Computed values

compound, symmetry, case, method, result, experiment
Sn4Ge2SeTe5, P3m1, -, HSE, computed lowest direct bandgap 0.373 eV, -
K2GeF6, Fm-3m, -, r²SCAN, computed lowest direct bandgap 7.259 eV, -
SrOBr, C2/m, at 1.5 GPa, DFT-LDA, computed lowest direct bandgap 2.471 eV, -
silicon phosphide, R3m, in the GeP lattice, HISS, computed lowest direct bandgap 2.702 eV, unstrained SiP (Cmc21): band gap = 1.71 eV
Ga2Al4P3Sb3, P3m1, -, HISS, computed lowest direct bandgap 0.553 eV, -
ZrSiN2O, Cc, -, SCAN0, computed lowest direct bandgap 5.704 eV, -
calcium fluoride, Fm-3m, fluorite (C1) input geometry, B3PW91, computed lowest direct bandgap 9.985 eV, smallest direct gap = 12.1 eV (far-UV reflectance)
HfTi2SiO8, Imm2, -, GGA-PBEsol, computed lowest direct bandgap 1.663 eV, -
BaCaSe2, R-3m, in the BaCaTe2 lattice, r²SCANh, computed lowest direct bandgap 3.274 eV, -
Be2Cd2ZnHgS6, Cm, [100]–[010] shear strain: +2.25%, GW (G0W0@r²SCAN), computed lowest direct bandgap 2.507 eV, -
CsRbAu2O4, Amm2, at 1 GPa, DD-r²SCANH, computed lowest direct bandgap 5.302 eV, -
ZrPt2S5Se, P3m1, -, HISS, computed lowest direct bandgap 1.555 eV, -
rhombohedral cadmium metastannate, -, +1.5% strain applied along the [11-20] axis, HSE, computed lowest direct bandgap 2.845 eV; elastic strain energy 1.658 meV atom⁻¹; applied uniaxial stress (σ > 0 for tension) 2.761 GPa, "unstrained CdSnO3 (ilmenite, R-3): band gap = 3.07 eV"
Ga6As5Sb, P3m1, -, M06-2X, computed lowest direct bandgap 3.172 eV, -
GaAl2P3, C222, -, B3PW91, computed lowest direct bandgap 2.748 eV, -
AgNaCdSiS4, I-4, -, r²SCAN, computed lowest direct bandgap 2.260 eV, -
NaIrTe2, P-3m1, -, PBEsol+SOC, computed lowest direct bandgap 0.534 eV, -
HfZrNiS4, Cm, -, HISS, computed lowest direct bandgap 1.184 eV, -
MgCd7SSe7, P3m1, -, HSE, computed lowest direct bandgap 1.707 eV, -
BaLaAuS3, Cmcm, -, DD-r²SCANH, computed lowest direct bandgap 3.084 eV, -
Ga2S2Te, I41md, +1.5% biaxial strain in the (110) plane, r²SCAN50, computed lowest direct bandgap 5.442 eV, -
H4SnNCl3, R3, at 3 GPa, HSE06+D3, computed lowest direct bandgap 1.692 eV, -
FrInS2, C2/c, -, MS1, computed lowest direct bandgap 2.946 eV, -
bismite (bismuth oxide), -, +0.8% equibiaxial strain in (001), GW (G0W0@PBEsol), computed lowest direct bandgap 3.382 eV, "unstrained Bi2O3 (β, tetragonal, P-421c): band gap = 2.58 eV"